Calculated properties

compound, space group, case, theory, remark, result, measured
CaO3Si, R-3c, on the lattice of CaCO3, HSE06@PBE, -, theoretical minimum direct band gap 6.042 eV, -
β-AlLi, Fd-3m, -1% biaxial strain in the (001) plane, PBE, -, ρλ perpendicular to the c-axis 37.26 10⁻¹⁶ Ω m²; product of resistivity and electron mean free path along the c direction 28.57 10⁻¹⁶ Ω m²; strain-induced change in total energy 0.545 meV atom⁻¹; ⟨σ∥⟩ (tension positive) -0.601 GPa, -
C2Hf2NNb, I4mm, on the lattice of Hf2ZrC2N, rev-vdW-DF2, -, DOS within ~0.2 eV of EF 0.302 states/eV per atom, -
InN2Y, P3m1, -, MACE-MPA-0 (machine-learned potential), -, bulk modulus 111 GPa, -
LaMo2B2, I4/mmm, -, PET-OMat-S (machine-learned potential), -, V/N 16.0 A^3/atom, -
CN2Nb2Ta, P3m1, -, PBEsol, -, lowest zone-center optical phonon frequency (negative if imaginary) 135.7 cm⁻¹; 300 K lattice-scattering resistivity in the basal plane 14.15 uOhm cm; phonon-limited resistivity along the c axis at room temperature 61.85 uOhm cm; electron-phonon coupling constant λ 0.268; mean free path of electrons at room temperature 7.911 nm, -
AgAuCd2, Fm-3m, -, PBEsol, -, V/N 18.2 A^3/atom, volume = 18.35 Å³/atom (diffraction)
cubic In2S4Zn, -, -, PET-MAD-S 1.6 (machine-learned potential), -, V/N 21.5 A^3/atom, volume = 21.21 Å³/atom (diffraction)
C3V2Zr, I4/mmm, -, PBEsol, -, bulk modulus 270 GPa, -
C2SiTa, P3m1, -, PBEsol, without LO-TO splitting, highest Γ-point phonon frequency 727 cm⁻¹, -
Al2AsP3Sb2, P3m1, -, LDA, -, lowest zone-center optical phonon frequency (negative if imaginary) -43.23 cm⁻¹, -
BiKS2, R-3m, -, PBEsol, without LO-TO splitting, highest Γ-point phonon frequency 251 cm⁻¹, -